crystal & symmetry & case & theory & result & experimental value \\
\hline
HfO6Sr2Zr & P4/mbm & -2.4% (001) biaxial strain & DFT (PBE) & lattice constant a 5.657 Å; lattice constant c 8.478 Å; density 6.620 g/cm³; mean distance to the nearest neighbour 2.177 Å; shortest distance from Hf to its first shell of neighbours 2.057 Å; longest distance from Hf to its first shell of neighbours 2.106 Å & - \\
MoN2W & P-3m1 & -0.5% (0001) biaxial strain & DFT (PBE) & lattice constant a 2.845 Å; lattice constant c 5.764 Å; density 12.65 g/cm³; mean distance to the nearest neighbour 2.182 Å; shortest distance from N to its first shell of neighbours 2.180 Å; longest distance from N to its first shell of neighbours 2.190 Å & - \\
Mg3O4Zn & Pm-3m & [111] axis strained uniaxially by -1.2% & DFT (PBEsol) & lattice constant a 4.218 Å; density 4.477 g/cm³; mean distance to the nearest neighbour 2.109 Å; shortest distance from O to its first shell of neighbours 2.109 Å; longest distance from O to its first shell of neighbours 2.109 Å; mean transverse strain 0.243 % & - \\
EuLu2O5Zn & I4/mcm & - & PBE+U & lattice constant a 6.369 Å; lattice constant c 11.31 Å & - \\
InAl4As4Sb & Imm2 & -2.4% uniaxial strain along [100] & DFT (LDA) & lattice constant a 4.017 Å; lattice constant b 4.118 Å; lattice constant c 29.42 Å; density 4.396 g/cm³; mean distance to the nearest neighbour 2.480 Å; shortest distance from Al to its first shell of neighbours 2.442 Å & - \\
sinoite (N2OSi2) & - & +2% (100) biaxial strain & DFT (PBEsol) & lattice constant a 8.848 Å; lattice constant b 5.631 Å; lattice constant c 4.965 Å; density 2.690 g/cm³; mean distance to the nearest neighbour 1.676 Å; shortest distance from Si to its first shell of neighbours 1.631 Å & N2OSi2 (Cmc21): a = 8.843, b = 5.473, c = 4.835 Å (diffraction, on the paper's own axes); unstrained N2OSi2 (orthorhombic, Cmc21): density 2.81 g/cm³ (theoretical density) \\
Ni2MnGa & Fm-3m & +1.5% uniaxial strain along [111] & DFT (PBEsol) & lattice constant a 5.730 Å; density 8.545 g/cm³; mean distance to the nearest neighbour 2.471 Å; shortest distance from Ni to its first shell of neighbours 2.470 Å; longest distance from Ni to its first shell of neighbours 2.515 Å; mean transverse strain -0.326 % & unstrained Ni2MnGa (L21, Fm-3m): density 8.13 g/cm³ (293 K, X-ray density from cell 5.827 A, X-ray diffraction); unstrained Ni2MnGa (L2_1 Heusler, Fm-3m): a = 5.83 Å \\
Co3Ir & Cmmm & -3% (001) biaxial strain & DFT (PBEsol) & lattice constant a 4.912 Å; lattice constant b 6.864 Å; lattice constant c 2.612 Å; density 13.91 g/cm³; mean distance to the nearest neighbour 2.456 Å; shortest distance from Ir to its first shell of neighbours 2.456 Å & - \\
Ti3NbN4 & I4/mmm & +1% biaxial strain in the (110) plane & DFT (PBE) & lattice constant a 4.305 Å; lattice constant c 8.674 Å; density 6.045 g/cm³; mean distance to the nearest neighbour 2.144 Å; shortest distance from Ti to its first shell of neighbours 2.130 Å; longest distance from Ti to its first shell of neighbours 2.169 Å & - \\
Co4HfSi4Zr & Cmmm & - & DFT (PBEsol) & lattice constant a 5.228 Å; lattice constant b 9.558 Å; lattice constant c 5.227 Å; density 7.856 g/cm³; mean distance to the nearest neighbour 2.346 Å & - \\
Cl4CrFe & Cm & -2.4% (001) biaxial strain & rev-vdW-DF2 & lattice constant a 6.142 Å; lattice constant b 3.375 Å; lattice constant c 11.80 Å; density 3.393 g/cm³; mean distance to the nearest neighbour 2.403 Å; shortest distance from Fe to its first shell of neighbours 2.439 Å & - \\
KBiZr2O6 & P4/mmm & - & DFT (PBEsol) & lattice constant a 4.097 Å; lattice constant c 8.236 Å; density 6.324 g/cm³; mean distance to the nearest neighbour 2.212 Å & - \\
CuAu-ordered CuInSe2 & - & - & DFT (PBEsol) & lattice constant a 4.103 Å; lattice constant c 5.737 Å; density 5.782 g/cm³; mean distance to the nearest neighbour 2.453 Å & CuInSe2 (I-42d): density 5.75 g/cm³ \\
AgBr2Rb & P-3m1 & - & DFT (PBE) & lattice constant a 4.430 Å; lattice constant c 7.646 Å; density 4.512 g/cm³; mean distance to the nearest neighbour 3.095 Å & - \\
AlInMnO4 & Imma & - & PBE+U & lattice constant a 6.007 Å; lattice constant b 6.315 Å; lattice constant c 8.800 Å & - \\
Ge4SSe3 & Pm & - & rev-vdW-DF2 & lattice constant a 4.370 Å; lattice constant b 3.844 Å; lattice constant c 10.93 Å; density 5.061 g/cm³; mean distance to the nearest neighbour 2.541 Å; β of the conventional cell 90.32 ° & - \\
Br5Cd2ClFe & P3m1 & -0.75% (0001) biaxial strain & rVV10 & lattice constant a 3.893 Å; lattice constant c 18.50 Å; density 4.892 g/cm³; mean distance to the nearest neighbour 2.732 Å; shortest distance from Cl to its first shell of neighbours 2.684 Å; longest distance from Cl to its first shell of neighbours 2.684 Å & - \\
orthorhombic GeMnNi & Pnma & - & DFT (PBE) & lattice constant a 6.007 Å; lattice constant b 3.660 Å; lattice constant c 7.104 Å & a = 6.041, b = 3.717, c = 7.078 Å (100 K, synchrotron powder XRD, on the paper's own axes) \\
Fe4Si3Sn & R3 & [0001] axis strained uniaxially by +1% & DFT (PBE) & lattice constant a 6.463 Å; lattice constant c 8.339 Å; density 7.042 g/cm³; mean distance to the nearest neighbour 2.346 Å; shortest distance from Sn to its first shell of neighbours 2.537 Å; longest distance from Sn to its first shell of neighbours 2.905 Å & - \\
SnSiO4 & Pmmm & - & DFT (PBE) & lattice constant a 2.972 Å; lattice constant b 6.431 Å; lattice constant c 6.551 Å; density 5.591 g/cm³; mean distance to the nearest neighbour 1.895 Å; shortest distance from Sn to its first shell of neighbours 1.975 Å & - \\
HfZr3Mo2N6 & P-3m1 & - & DFT (PBEsol) & lattice constant a 3.009 Å; lattice constant c 17.24 Å; density 8.941 g/cm³; mean distance to the nearest neighbour 2.230 Å; shortest distance from Zr to its first shell of neighbours 2.293 Å; longest distance from Zr to its first shell of neighbours 2.311 Å & - \\
CaSeTeZn & R3m & at a pressure of 1.5 GPa & DFT (PBEsol) & lattice constant a 4.065 Å; lattice constant c 19.96 Å; density 5.442 g/cm³; mean distance to the nearest neighbour 2.792 Å; shortest distance from Zn to its first shell of neighbours 2.766 Å; longest distance from Zn to its first shell of neighbours 2.770 Å & - \\
GaLiS2 & P2_1 & - & DFT (PBEsol) & lattice constant a 6.541 Å; lattice constant b 6.192 Å; lattice constant c 8.020 Å; density 2.879 g/cm³; mean distance to the nearest neighbour 2.282 Å; β of the conventional cell 90.05 ° & GaLiS2 (Pna21): density 2.94 g/cm³ (calculated X-ray density) \\
Ge2SiSn & P3m1 & -0.8% (0001) biaxial strain & DFT (PBE) & lattice constant a 4.148 Å; lattice constant c 20.56 Å; density 4.750 g/cm³; mean distance to the nearest neighbour 2.497 Å; shortest distance from Sn to its first shell of neighbours 2.600 Å; longest distance from Sn to its first shell of neighbours 2.682 Å & - \\